Computed values

- YSF [Pnma], -2% biaxial strain in the (001) plane: HSE06 computed band-gap energy 4.07 eV
- BaGeIrO6 [#149]: HSE06 (remark: not the ground state; doubtful) computed band-gap energy 1.06 eV
- N2Si [#205], +1% uniaxial strain along [111]: r2SCAN computed band-gap energy 5.58 eV
- PSF3 [Pmn21], at 0.5 GPa: HSE06+D3 computed band-gap energy 6.05 eV
- Ba2CrNbO5S [#107]: HSE06 (remark: not the ground state) computed band-gap energy 2.41 eV
- MgZn2Te3 [P3m1]: HSE06 computed band-gap energy 2.25 eV
- BeCd2Hg2Te5 [#1]: HSE06 computed band-gap energy 1.27 eV
- 2H-stannic sulfide: r2SCAN+rVV10 computed band-gap energy 1.73 eV [experimental value: band gap = 2.21 eV (CdI2 type, indirect, optical absorption)]
- CGa2Mn2Y [#123], -1% uniaxial strain along [100]: HISS computed band-gap energy 0.00 eV
- Sr2InTaO6 [Fm-3m], on the lattice of Sr2FeTaO6: evGW0@r2SCAN computed band-gap energy 6.92 eV [experimental value: unstrained Sr2InTaO6 (P21/c): band gap = 3.84 eV (powder, diffuse reflectance)]
- AsMg2N3 [#36], on the lattice of Mg2SbN3: M08-SO computed band-gap energy 5.58 eV
- Cl2Rb [#12]: HSE06 computed band-gap energy 4.16 eV
- Ni5V [#12], +1.5% uniaxial strain along [001], other dimensions held: PBEsol computed band-gap energy 0.00 eV
- FeLiO6Zr2 [#146]: PBEsol computed band-gap energy 0.89 eV
- CoNi2Pt5 [#139]: PBEsol computed band-gap energy 0.00 eV
- CaO6SrTi2 [#44]: mBEEF computed band-gap energy 2.71 eV
- HfS4Se4Sn3 [#156]: rVV10 computed band-gap energy 0.29 eV
- FSZn [#5]: HSE06 computed band-gap energy 3.52 eV
- AsCa4ClSSe [#119], +1% uniaxial strain along [100]: HSE06 computed band-gap energy 2.26 eV
- BaZnGa [P-6m2]: HISS computed band-gap energy 0.00 eV
- CsLiMgO2 [#12]: PBEsol+D3 computed band-gap energy 3.47 eV
- Ag6AlGa3Sr2 [#187]: r2SCAN+SOC computed band-gap energy 0.00 eV
- AsCd4Cs2K2P3 [#8]: HSE06 computed band-gap energy 0.86 eV
- H2HfTe [#160]: r2SCAN computed band-gap energy 0.56 eV